Calculated properties

crystal, space group, method, remark, mean atomic volume [A^3/atom], measured
Rb2NbI6, "Fm-3m, #225", WC, -, 40.1, -
ZrTi3Si4O16, C2, rigid-ion Morse (force field), doubtful: it relaxed to a cell whose proportions differ from the given one's by over 8%, 10.4, -
Sc3Ru2IrAl3, P-62m, r²SCAN+SOC, -, 16.9, -
YAl2InN4, "P2/m, #10", PBEsol, -, 10.8, -
Ti6ZnTe2, "P-62m, #189", PBEsol, -, 17.4, -
PdNi4Cu4, "I4/mmm, #139", EAM (force field), -, 11.8, -
orthorhombic perovskite MgTiO3, Pnma, r2SCAN, -, 9.8, MgTiO3 (R-3): volume 10.25 Å³/atom (diffraction)
ordered InTe0.5Se0.5, "P-3m1, #164", rev-vdW-DF2, -, 33.1, -
ZnInNO, "Pca21, #29", MACE-MPA-0 (machine-learned potential), -, 14.3, -
Ta5NbMo6, Immm, r2SCAN, -, 16.6, -
BaMgAl2, "C2/m, #12", PBEsol, -, 28.7, -
BiSb3S3Te3, "Pm, #6", HSE06+D3, -, 30.3, -
BaMg6Ag3Au, "P-6m2, #187", r2SCAN, -, 22.4, -
Al8Si, "I4/mmm, #139", r2SCAN, -, 15.6, -
MnGeO3, C2/c, rigid-ion Morse (force field), not the ground state, 12.3, MnGeO3 (Pbca): volume 12.20 Å³/atom (diffraction)
In3Al2PAs4, Imm2, SevenNet-0 (machine-learned potential), -, 26.4, -